Ag2HgSnS2Se2 (Fmm2), +2.4% biaxial strain in the (001) plane
functional: r²SCAN
remark: without LO-TO splitting
highest phonon wavenumber at q = 0 (without LO–TO splitting): 307 1/cm

Na2InGaS4 (I-4, No. 82)
functional: MACE-MPA-0 (machine-learned potential)
remark: without LO-TO splitting
highest phonon wavenumber at q = 0 (without LO–TO splitting): 326 1/cm

Pd3Au (I4/mmm), -1.5% biaxial strain in the (100) plane
functional: EAM (force field)
remark: without LO-TO splitting
highest phonon wavenumber at q = 0 (without LO–TO splitting): 195 1/cm

Mg2CdZnTe4 (P-42m)
functional: PBEsol+U
remark: without LO-TO splitting
highest phonon wavenumber at q = 0 (without LO–TO splitting): 262 1/cm

Rb2SrOsO6 (Fm-3m)
functional: GGA-PBEsol
remark: without LO-TO splitting
highest phonon wavenumber at q = 0 (without LO–TO splitting): 832 1/cm

beta-HgS (F-43m), +1% uniaxial strain along [001]
functional: optPBE-vdW
remark: without LO-TO splitting
highest phonon wavenumber at q = 0 (without LO–TO splitting): 153 1/cm
experiment: HgS (F-43m): highest zone-centre phonon = 177 cm⁻¹ (film, optical spectra)

GaSe (gallium monoselenide) (C2/m, No. 12), in the unit cell of GaTe
functional: HSE06+D3(BJ)
remark: without LO-TO splitting
highest phonon wavenumber at q = 0 (without LO–TO splitting): 301 1/cm
experiment: unstrained GaSe (ε, P-6m2): highest zone-centre phonon = 308 cm⁻¹ (298 K, A1' mode, Raman)

V3Mo3Sn2 (R32, No. 155)
functional: GGA-PBEsol
remark: without LO-TO splitting
highest phonon wavenumber at q = 0 (without LO–TO splitting): 266 1/cm

Na2CuNbS4 (I-42m)
functional: HSEsol
remark: without LO-TO splitting
highest phonon wavenumber at q = 0 (without LO–TO splitting): 428 1/cm

Zr3PdAl3Si2 (P-62m)
functional: HSE
remark: without LO-TO splitting
highest phonon wavenumber at q = 0 (without LO–TO splitting): 357 1/cm

Ti2TaGe (Fm-3m, No. 225)
functional: GGA-PBEsol
remark: without LO-TO splitting
highest phonon wavenumber at q = 0 (without LO–TO splitting): 256 1/cm

Cd2SSe (I-42d, No. 122)
functional: Stillinger-Weber (force field)
remark: without LO-TO splitting
highest phonon wavenumber at q = 0 (without LO–TO splitting): 365 1/cm

Rb2TeO3 (rubidium tellurite) (P321, No. 150), +1.5% biaxial strain in (0001), no Poisson relaxation
functional: GGA-PBEsol
remark: without LO-TO splitting
highest phonon wavenumber at q = 0 (without LO–TO splitting): 739 1/cm

TiO2(B) (C2/m)
functional: r²SCAN
remark: without LO-TO splitting
highest phonon wavenumber at q = 0 (without LO–TO splitting): 852 1/cm
experiment: TiO2 (C2/m): highest zone-centre phonon = 857 cm⁻¹ (nanostructure, Raman spectroscopy)

Fe2CoSi (F-43m, No. 216), in the unit cell of Fe2CoGe
functional: r²SCAN
remark: without LO-TO splitting
highest phonon wavenumber at q = 0 (without LO–TO splitting): 303 1/cm

α-plumbous oxide, under biaxial strain of +3% in the (110) plane
functional: r²SCAN+rVV10
remark: without LO-TO splitting
highest phonon wavenumber at q = 0 (without LO–TO splitting): 423 1/cm

ZnMoO4 (P2/c), -3% biaxial strain in the (100) plane
functional: PET-OMat-S (machine-learned potential)
remark: without LO-TO splitting
highest phonon wavenumber at q = 0 (without LO–TO splitting): 809 1/cm
experiment: unstrained ZnMoO4 (P2/c): highest zone-centre phonon = 878 cm⁻¹ (powder, FT-Raman)

WH (tungsten monohydride) (P63/mmc, No. 194), -4.5% biaxial strain in (0001), no Poisson relaxation
functional: LDA
remark: without LO-TO splitting
highest phonon wavenumber at q = 0 (without LO–TO splitting): 1241 1/cm

La3Y3Bi3Te2Se (Cm, No. 8)
functional: GGA-PBEsol
remark: without LO-TO splitting
highest phonon wavenumber at q = 0 (without LO–TO splitting): 163 1/cm

FeB-type titanium monosilicide (Pnma, No. 62), +1% biaxial strain in (001), no Poisson relaxation
functional: SevenNet-l3i5 (machine-learned potential)
remark: without LO-TO splitting
highest phonon wavenumber at q = 0 (without LO–TO splitting): 422 1/cm

Ge4SF6 (R3), at 1.5 GPa
functional: rVV10
remark: without LO-TO splitting
highest phonon wavenumber at q = 0 (without LO–TO splitting): 428 1/cm

CsRbZn2Sb2 (P-3m1, No. 164)
functional: PET-OMat-S (machine-learned potential)
remark: without LO-TO splitting
highest phonon wavenumber at q = 0 (without LO–TO splitting): 183 1/cm

stannite CuZn2InS4 (I-42m)
functional: PBEsol+D3(BJ)
remark: without LO-TO splitting
highest phonon wavenumber at q = 0 (without LO–TO splitting): 358 1/cm

Mg3HgTe4 (P-43m, No. 215)
functional: PET-OMat-S+D3(BJ) (machine-learned potential)
remark: without LO-TO splitting
highest phonon wavenumber at q = 0 (without LO–TO splitting): 269 1/cm

TaV2W2Mo (Amm2, No. 38)
functional: GGA-PBEsol
remark: without LO-TO splitting
highest phonon wavenumber at q = 0 (without LO–TO splitting): 304 1/cm

ScNbIn (I4mm, No. 107)
functional: HSE
remark: without LO-TO splitting
highest phonon wavenumber at q = 0 (without LO–TO splitting): 248 1/cm

Sc2AuAl (P4/mmm, No. 123)
functional: vdW-DF2
remark: without LO-TO splitting
highest phonon wavenumber at q = 0 (without LO–TO splitting): 250 1/cm

SiSTe (R-3m, No. 166), under biaxial strain of +1.5% in the (0001) plane
functional: r²SCAN+D3(BJ)
remark: without LO-TO splitting
highest phonon wavenumber at q = 0 (without LO–TO splitting): 425 1/cm

Ga5AlP4As2 (P3m1, No. 156)
functional: GFN1-xTB (tight binding)
remark: without LO-TO splitting
highest phonon wavenumber at q = 0 (without LO–TO splitting): 385 1/cm

Hg2Zn3SeTe4 (R3m, No. 160)
functional: GGA-PBEsol
remark: without LO-TO splitting
highest phonon wavenumber at q = 0 (without LO–TO splitting): 190 1/cm

BeZn4S5 (I-4m2, No. 119), under biaxial strain of -1.2% in the (001) plane
functional: PET-OMAD-S+D3(BJ) (machine-learned potential)
remark: without LO-TO splitting
highest phonon wavenumber at q = 0 (without LO–TO splitting): 590 1/cm

BaPtInSn2 (Imm2, No. 44), under biaxial strain of -1.6% in the (001) plane
functional: r²SCAN
remark: without LO-TO splitting
highest phonon wavenumber at q = 0 (without LO–TO splitting): 175 1/cm